DFT results

HSE06 with spin-orbit coupling where it matters, averaged at 300 K, over all directions gives Sr6PbFe4O10Br4Cl2 (P-4m2) (carriers: holes) (remark: without spin-orbit coupling) an average hole effective mass (HSE06) of 0.42 m₀.
HSE06 with spin-orbit coupling where it matters, averaged at 300 K predicts that GeS (germanium(II) sulfide) (R3m) has an average hole effective mass (HSE06) of 0.47 m₀. As measured, GeS (orthorhombic layered, Pnma) has a hole mass of 1.59 m_e (along b, 77 K, ARPES).
HSE06 with spin-orbit coupling where it matters, averaged at 300 K, over all directions predicts that In2WN4 (I-42d) has an average hole effective mass (HSE06) of 2.05 m₀.
HSE06 with spin-orbit coupling where it matters, averaged at 300 K, over all directions predicts that LiRhO2 (I41/amd) (carriers: holes) has an average hole effective mass (HSE06) of 2.08 m₀.
HSE06 with spin-orbit coupling where it matters, averaged at 300 K, over all directions predicts that Li2HgTe2 (Fdd2) (carriers: both) has an average hole effective mass (HSE06) of 0.67 m₀.
HSE06 with spin-orbit coupling where it matters, averaged at 300 K, over all directions predicts that MgSi2C2 (P-6m2) has an average hole effective mass (HSE06) of 0.39 m₀.
HSE06 with spin-orbit coupling where it matters, averaged at 300 K, over all directions gives ordered Mg0.25Cd0.25Zn0.5Te (Pm) (carriers: both) an average hole effective mass (HSE06) of 0.48 m₀.
HSE06 with spin-orbit coupling where it matters, averaged at 300 K, over all directions predicts that Tl2CaS2 (R-3m) has an average hole effective mass (HSE06) of 0.34 m₀.
HSE06 with spin-orbit coupling where it matters, averaged at 300 K, over all directions predicts that MgGa2N2 (R-3m) has an average hole effective mass (HSE06) of 0.50 m₀.
HSE06 with spin-orbit coupling where it matters, averaged at 300 K gives Pb2Dy2O7 (Fd-3m) (remark: without spin-orbit coupling) an average hole effective mass (HSE06) of 2.22 m₀.
HSE06 with spin-orbit coupling where it matters, averaged at 300 K, over all directions gives HfW2O8 (hafnium tungstate) (P-3m1) an average hole effective mass (HSE06) of 4.63 m₀.
HSE06 with spin-orbit coupling where it matters, averaged at 300 K, over all directions predicts that Ga2S3 (digallium trisulfide) (R-3m) has an average hole effective mass (HSE06) of 0.76 m₀.